First-principles data

Q: What does SevenNet-l3i5 (machine-learned potential) give for Na2PtS2 in Cmc21?
A: The volume is 20.7 Å³/atom.

Task: estimate the r2SCAN meta-GGA result for BiCuO3 in P21/c.
Answer: volume 13.6 Å³/atom

Q: What does HSE06 hybrid DFT give for Mg4Ag3Ga in P4/mmm?
A: The volume is 18.6 Å³/atom.

Q: What does GGA-PBEsol give for B2CoNi in Amm2?
A: The volume is 7.7 Å³/atom.

Q: What does PET-OMat-S (machine-learned potential) give for Co3AuN in Pm-3m?
A: The volume is 11.3 Å³/atom.

Q: What does SOGGA give for BiC2La6Sb in Fm-3m?
A: The volume is 26.7 Å³/atom.

Task: estimate the r2SCAN+SOC result for Mo2Ta in P4/mmm.
Answer: volume 16.3 Å³/atom

Q: What does r2SCAN meta-GGA give for BrSbSr2 in I41/amd?
A: The volume is 36.6 Å³/atom.

Task: estimate the r2SCAN+SOC result for Ta4WMo in P4/mmm.
Answer: volume 17.2 Å³/atom

Q: What does rigid-ion Morse (force field) give for O2Sn in Fd-3m?
A: The volume is 15.1 Å³/atom.
In the lab, O2Sn (P42/mnm) shows a volume of 11.91 Å³/atom (diffraction).

Q: What does GGA-PBEsol give for ordered In3Te1.5Se0.5S2 in P1?
A: The volume is 25.2 Å³/atom.

Q: What does SevenNet-l3i5+D3(BJ) (machine-learned potential) give for AgHg3O6Sb in R-3c?
A: The volume is 15.5 Å³/atom.
In the lab, AgHg3O6Sb (R-3c) shows a volume of 15.32 Å³/atom (293 K, diffraction).

Task: estimate the r2SCAN meta-GGA result for Ba2O5S in C2.
Answer: volume 18.3 Å³/atom

Q: What does GGA-PBEsol give for C2HfTa2 in Immm?
A: The volume is 13.5 Å³/atom.

Task: estimate the GGA-PBEsol result for Fe4NbZr in F-43m.
Answer: volume 13.2 Å³/atom

Q: What does optPBE-vdW give for Pt3Ti2Zn2 in R-3m?
A: The volume is 16.7 Å³/atom.

Q: What does GGA-PBEsol give for Cl6CsInMn in P312?
A: The volume is 31.8 Å³/atom.

Task: estimate the r2SCAN+rVV10 result for Cu3Ni in Pmmn.
Answer: volume 11.0 Å³/atom

Task: estimate the PET-OMat-S (machine-learned potential) result for Al5AsInN5 in Cm.
Answer: volume 13.1 Å³/atom

Task: estimate the r2SCAN+D3(BJ)-ATM result for AsSSc in P4/nmm.
Answer: volume 17.9 Å³/atom

Task: estimate the GGA-PBEsol result for Ni3Sc4Sn in C2/m.
Answer: volume 16.8 Å³/atom

Q: What does GGA-PBEsol give for CuGaHg2S4 in I-42m?
A: The volume is 21.6 Å³/atom.

Task: estimate the r2SCAN meta-GGA result for Ca2O6ScTa in Fm-3m.
Answer: volume 12.9 Å³/atom

Task: estimate the GGA-PBEsol result for AgS2Sb in P2/c.
Answer: volume 20.8 Å³/atom
Measurements on AgS2Sb (C2/c) find a volume of 23.17 Å³/atom (diffraction).